Simulation summary

HSE run on orthorhombic BaAu(100) [Pnma], film 4.1 angstroms in thickness finished: calculated band gap = 0.00 eV
HSE run on cubic V₃W₅ [Im-3m], Hf_V center, site fraction 1/12 finished: density of states within about 0.4 eV of the Fermi level = 0.552 states/eV per atom
r²SCAN+rVV10 run on orthorhombic ZrTiAs₂Te₂ [Imm2] finished: calculated band gap = 0.00 eV
DD-PBE0 run on orthorhombic MgAl₂O₄ [Cmcm] finished: calculated widest gap near the Fermi level = 8.655 eV, calculated gap between filled and empty levels = 8.655 eV
r²SCAN run on trigonal LiCrSe₂ [P-3m1] finished: net moment = 0.75 μB/atom
HSE run on Zr3Nb2N5 [C2/m], neutral Nb-on-Zr antisite (site 1 of 2), 30-atom cell, from the pure elements (remark: doubtful: it includes the strain energy of another functional's geometry) finished: defect formation energy = 1.51 eV
r²SCAN run on LaCu₂, (110)-cut slab, t ≈ 13 Å, outermost Cu atoms replaced with Au finished: density of states within about 0.2 eV of the Fermi level = 0.673 states/eV per atom
r²SCAN+D3(BJ) run on monoclinic HfTaTi₂Se₈ [Cm], neutral Hᵢ center, 36-atom supercell, referenced to the pure elements finished: defect formation energy = 0.98 eV
HISS run on CaGeO₃ perovskite(001) [Pnma], film 7.9 angstroms in thickness finished: electron affinity = 3.85 eV
PET-OMat-S (machine-learned potential) run on monoclinic TaTi₇Si₇Ge [Pm], neutral V_Si center (site 1 of 7), 32-atom supercell, referenced to the pure elements finished: defect formation energy = 1.97 eV
HSE run on monoclinic Ca₂V₂O₇(110) [C2/m], film 11.2 angstroms in thickness finished: surface energy = 0.51 J/m2
v2-sregTM run on orthorhombic YPt₂Si(100) [Pnma], film 3.6 angstroms in thickness finished: work function = 4.15 eV
r²SCAN run on cubic HfZrRuRh [F-43m] finished: density of states within about 0.2 eV of the Fermi level = 0.740 states/eV per atom
LDA+SOC run on hexagonal IrZn₂Ge(0001) [P6₃/mmc], film 4.1 angstroms in thickness finished: density of states within about 0.2 eV of the Fermi level = 0.220 states/eV per atom
HSE run on MoO3-II [P21/m], P substituting for Mo, 25% P finished: calculated gap between filled and empty levels = 2.364 eV, net spin moment of the cell = 1 μB, largest spin moment on one atom = 0.615 μB
r²SCAN+D4 run on orthorhombic In₂Al₂GaP₄As [Imm2] finished: calculated band gap = 1.66 eV
rSCAN run on Hf3ZrSi8 [Cm] (remark: doubtful: it includes the strain energy of another functional's geometry) finished: energy of mixing from HfSi2 and ZrSi2 in the Cmcm structure = -0.030 meV/atom
r²SCAN run on orthorhombic Sr₈ZnAg [Cmmm] finished: bulk modulus = 16 GPa
r²SCAN run on triclinic Rh₂Cu₅ [P-1], neutral V_Rh center, 28-atom host supercell finished: mean outward shift of the defect site's first shell of neighbours = -0.040 Å, largest shift of a host atom = 0.069 Å
GAM run on orthorhombic BaPb₃Mg₂F₁₂ [Amm2] (remark: doubtful: it includes the strain energy of another functional's geometry) finished: energy of mixing from Ba2MgF6 and Pb2MgF6 in the I4/mmm structure = -11.09 meV/atom
HSE12s run on tetragonal Pt₃Si [I4/mcm] finished: calculated band gap = 0.00 eV
r²SCAN run on tetragonal LaZn₃Si [I4mm], neutral La_Zn center (4-fold site), 25-atom host supercell finished: density of states within about 0.4 eV of the Fermi level = 0.319 states/eV per atom
r²SCAN run on Zr2CuAl5 [Pbam], Ta substituting for Zr, 1 in 8 finished: lattice constant a = 5.698 Å, lattice constant b = 11.35 Å, lattice constant c = 4.044 Å, mean distance from the doped site to its 12 nearest neighbours = 2.819 Å, change in volume per atom = -1.243 %
HSE run on orthorhombic InGa₃N₄ [Pmm2], C_N center (next to 2 Ga and 2 In), site fraction 1/16 finished: calculated widest gap near the Fermi level = 1.257 eV, calculated gap between filled and empty levels = 1.257 eV, net spin moment of the cell = 1 μB, largest spin moment on one atom = 0.430 μB; vs experimental value: InGa3N4 (alloy, P63mc): band gap 2.55 eV (film, 105 nm, 295 K, optical transmission)
GGA-PBEsol run on Ca2Pt3CuGa4 [P-4m2], Ag substituting for Cu, 1 in 4 finished: density of states within about 0.4 eV of the Fermi level = 0.481 states/eV per atom
SCAN run on tetragonal Ga₂PBi(110) [I-42d], film 8.3 angstroms in thickness (remark: doubtful: it includes the strain energy of another functional's geometry) finished: surface energy = 0.60 J/m2
PBEsol+DMFT run on tetragonal FeRhNi₂ [I4/mmm], neutral V_Rh center, 36-atom host supercell finished: largest lasting moment of a d shell in the paramagnet = 2.663 μB, largest instantaneous moment of a d shell = 2.855 μB
optPBE-vdW run on Zr8Cr2FePt [C222] (remark: doubtful: it includes the strain energy of another functional's geometry) finished: energy of mixing from Zr8Fe3Pt and Zr8Cr3Pt in the C222 structure = -0.837 meV/atom
r²SCAN+D3(BJ) run on Cs2IrF2Br4 [C2/m], Bi substituting for Ir, 1 in 4 finished: net spin moment of the cell = 4 μB, largest spin moment on one atom = 0.671 μB
MEAM (force field) run on CoPt3 [I4/mmm] finished: volume = 14.3 Å³/atom; vs experimental value: CoPt3 (Pm-3m): volume 14.06 Å³/atom (diffraction)
optPBE-vdW run on rhombohedral Ca₂LaZn₂Ga₂ [R-3m], neutral Ga_Zn center, 28-atom host supercell finished: density of states within about 0.4 eV of the Fermi level = 0.595 states/eV per atom
r²SCAN run on tetragonal CaMnRuGe₂ [I-4m2] finished: net moment = 0.58 μB/atom